DFT results

compound & space group & case & method & remark & result & measured \\
\hline
ordered Si₂.₅Sn₀.₅C₂ & No. 160 & - & rev-vdW-DF2 & - & heat of formation 0.11 eV per atom & - \\
wurtzite indium antimonide & No. 186 & - & PBEsol & without LO-TO splitting & maximum zone-center phonon frequency (no LO-TO splitting) 175 cm-1 & InSb (zinc blende, F-43m): highest zone-centre phonon 180 cm⁻¹ (Raman spectroscopy) \\
lithium fluoride & - & (001) biaxial strain, ε = -0.5% & PBE & - & wavenumber of the lowest-lying optical phonon at the Brillouin zone centre (negative if imaginary) 257.8 cm-1; mean electronic dielectric constant ε_∞ 2.046; static refractive index n(0) averaged over directions 1.430; birefringence Δn (n_e − n_o) 0.004 & unstrained LiF (Fm-3m): refractive index 1.392 (single crystal, average index); unstrained LiF (rocksalt, Fm-3m): electronic permittivity 1.92 (long-wavelength electronic) \\
La₃Si₂N₃O₄ & No. 119 & - & SevenNet-0 (machine-learned potential) & - & heat of formation -2.23 eV per atom & - \\
lead indium zirconium oxide (PbIn₂ZrO₆) & No. 155 & - & PBE & - & calculated minimum direct band gap 2.159 eV & - \\
barium titanium niobium oxide (Ba₂TiNbO₆) & No. 123 & (001) biaxial strain, ε = -1% & r²SCAN & - & density of states within about 0.2 eV of the Fermi energy 0.208 states/eV per atom & - \\
Sb₃As & No. 166 & (0001) biaxial strain, ε = +3% & LDA & - & volume 28.3 A^3/atom & - \\
ScGaO3 & R32 & - & LDA & doubtful: it includes the strain energy of another functional's geometry & heat of formation -3.01 eV per atom & - \\
Hf₄C₃N & No. 221 & (001) biaxial strain, ε = +1.6% & CHGNet 0.3.0 (machine-learned potential) & - & strain energy per atom 8.120 meV per atom; direction-averaged in-plane stress σ_ip (positive for tension) 5.922 GPa & - \\
intermetallic ScFe₃Mn₃Sn₆ & No. 183 & +1.5% (0001) biaxial strain, out-of-plane dimension fixed & PBE & - & net magnetic moment μ 1.09 μ_B/atom & - \\
ordered Ba₀.₅Sr₀.₅HfO₃ & No. 123 & - & PBEsol & - & volume 14.2 A^3/atom & - \\
cadmium sulfide & No. 186 & - & r²SCAN & - & orientationally averaged effective hole mass (harmonic average) 0.376 m_0 & CdS (wurtzite, P63mc): hole mass 0.8 m_e \\
ordered Sn₀.₂₅Si₀.₂₅Ge₀.₅ & No. 115 & under uniaxial strain of +1.2% in the [001] direction & PET-MAD-S 1.6 (machine-learned potential) & - & wavenumber of the lowest-lying optical phonon at the Brillouin zone centre (negative if imaginary) 48.79 cm-1 & - \\
Sn3As4 & Fd-3m & - & PBE+D3(BJ) & doubtful: it includes the strain energy of another functional's geometry & heat of formation 0.14 eV per atom & - \\
Bi2Ni2Ga2O9 & Pbam & - & r²SCAN & - & largest atomic spin magnetic moment 0.950 μB & - \\
Ca2TiZrO6 & P4/mmm & - & HSE06 & - & calculated minimum direct band gap 4.019 eV & - \\
molybdenum ditelluride & - & nanosheet & WC & - & density of states within about 0.2 eV of the Fermi energy 0.241 states/eV per atom & - \\
iron(III) bromide & No. 148 & - & vdW-DF2 & not the ground state & net magnetic moment μ 1.24 μ_B/atom & - \\
CrTl₂O₂F & No. 164 & - & r²SCAN & - & largest atomic spin magnetic moment 2.970 μB & - \\
hcp nickel & - & - & LAK & doubtful: it includes the strain energy of another functional's geometry & energy relative to bcc -78.84 meV per atom & - \\
Sc₂CO & No. 160 & - & SevenNet-l3i5 (machine-learned potential) & - & heat of formation -1.62 eV per atom & - \\
hexagonal boron nitride & - & (0001) biaxial strain, ε = -3% & rev-vdW-DF2 & doubtful & orientationally averaged effective hole mass (harmonic average) 0.893 m_0 & - \\
TaCoNiSi2 & I-4m2 & on the lattice of HfCoNiSi2 & PBEsol & - & density of states within about 0.2 eV of the Fermi energy 0.634 states/eV per atom; degree of spin polarisation around E_F -9.45 %; largest atomic spin magnetic moment 0.482 μB & - \\
copper(I) sulfide & No. 141 & (001) biaxial strain, ε = +2.25% & PBEsol & - & a-axis length 7.009 Å; c-axis lattice parameter 3.681 Å; ρ 5.846 g/cc; nearest-neighbor distance averaged over all atoms 2.231 Å; shortest bond length from S to its first coordination sphere 2.231 Å; first-shell S bond distance (max.) 2.231 Å & unstrained Cu2S (phase not stated): density 5.6 g/cm³ (293 to 298 K) \\